Calculated properties

| Compound | Symmetry | System | Functional | Remark | Result | lab value |
|---|---|---|---|---|---|---|
| Zr4CN3 | R-3m | - | r2SCAN | - | square root of the Fermi-surface average of v_F² 8.68 10⁵ m/s; plasma frequency along the a axis 7.17 eV; Drude plasma frequency for E ∥ b 7.17 eV; plasma frequency ωp along c 5.97 eV | - |
| RbHf2Se6 | Immm | - | r²SCAN+rVV10 | - | B0 52 GPa | - |
| monoclinic strontium metaniobate | - | - | r2SCAN | - | κL along a at 300 K (BTE, r2SCAN) 5.08 W/(m K); BTE-calculated b-direction phonon thermal conductivity κph at 300 K in r2SCAN 3.58 W/(m K); κL along c at 300 K (r2SCAN-BTE) 3.56 W/(m K); phonon mean free path at 50% cumulative lattice thermal conductivity at 300 K (BTE, r2SCAN) 22.0 nm; r2SCAN-BTE orientationally averaged lattice thermal conductivity at 300 K in the isotopically pure limit 4.08 W/(m K); r2SCAN BTE 4ph share of heat-carrying phonon scattering at T = 300 K 4.1 % | - |
| MgHg2Te3 | Cc | - | r2SCAN | - | G 14 GPa; Young's modulus 37 GPa | - |
| Ta2Mo2C3 | R-3m | - | r2SCAN | - | electrical resistivity at 300 K 25.1 μΩ-cm | - |
| Co2Al2Ge | P-3m1 | - | r2SCAN | - | smallest principal value of the phonon-limited resistivity tensor at 300 K 9.83 μΩ-cm | - |
| beta-NaFeO2-type zinc germanium nitride | - | - | DD-r²SCANH with spin-orbit coupling | - | calculated bandgap energy 3.74 eV | band gap = 3.3 eV (orthorhombic) |
| Ba6Pt2Zn | P-31m | - | r2SCAN | - | average volume per atom 46.9 Å³ per atom | - |
| strontium yttrium tantalate | I4/m | - | HSE06 | - | calculated minimum direct energy gap 5.51 eV | Sr2YTaO6 (P21/c): band gap = 4.7 eV (powder, diffuse reflectance) |
| CaYAlSiO6 | Pc | (20-1) surface | r2SCAN | - | surface energy γ 1.53 J/m^2 | - |
| CaGa2Te4 | I422 | - | r2SCAN | - | G 15 GPa; Young's modulus 37 GPa | - |
| NdYBr3 | C2/m | - | r²SCAN+rVV10 | - | B0 26 GPa | - |
| ZnTiN2 | Pna21 | - | an independent-particle absorption spectrum (r²SCAN, shifted to HSE06's gap) | - | calculated offset of the absorption edge above Eg 0.45 eV; birefringence at a wavelength of 589 nm 0.071; n at 589 nm 2.69 | - |
| Mn5Si3-type Zr5Si3 | P63/mcm | - | r2SCAN | - | B0 133 GPa | - |
| ruthenium | - | - | r2SCAN | - | average volume per atom 13.6 Å³ per atom | volume = 13.55 Å³/atom (diffraction) |
| Cs5Te3 | I4/m | - | DD-r²SCANH with spin-orbit coupling | - | lowest direct band-to-band transition energy minus band gap in DD-r2SCANH 0.01 eV | - |
| Mg3ZnO4 | Pm-3m | - | evGW0 from r²SCAN | - | smallest direct gap from eigenvalue self-consistent GW0 6.71 eV | - |
| SrAl2Sb2O7 | R32 | (0001) surface | r²SCAN+rVV10 | - | surface energy γ 0.88 J/m^2 | - |
| MgZn2Se3 | Cc | share: 32 | HSE06 with 32% exact exchange | - | HSE06 bandgap (32% HF exchange) 3.10 eV | - |
| FeCo3B4 | Pm | - | r²SCAN+DMFT at 600 K with a fixed double counting, paramagnetic, with an assumed rate for phonons | with mostly assumed scattering | ρ(T = 600 K) calculated within DMFT 186 μΩ-cm | - |
| MgSb2Te4 | R-3m | - | HSE06 | - | calculated bandgap energy 0.94 eV | - |
| Ti3MnB4 | Pmmm | - | r²SCAN+DMFT at 600 K with a fixed double counting, paramagnetic, with an assumed rate for phonons | with mostly assumed scattering | ρ(T = 600 K) calculated within DMFT 56 μΩ-cm; thermopower at 600 K from DMFT -19.6 uV/K | - |
| Ca2SnO4 | Pbam | - | DD-r²SCANH with spin-orbit coupling | - | lowest direct band-to-band transition energy minus band gap in DD-r2SCANH 0.12 eV | - |
| Ca2Ga2O5 | Pbca | - | Boltzmann equation in r²SCAN | - | r2SCAN BTE coherent share of κ_lat at 300 K 30.03 %; average relative linewidth ⟨Γ/ω⟩ at 300 K from the r2SCAN phonon Boltzmann equation 3.09 % | - |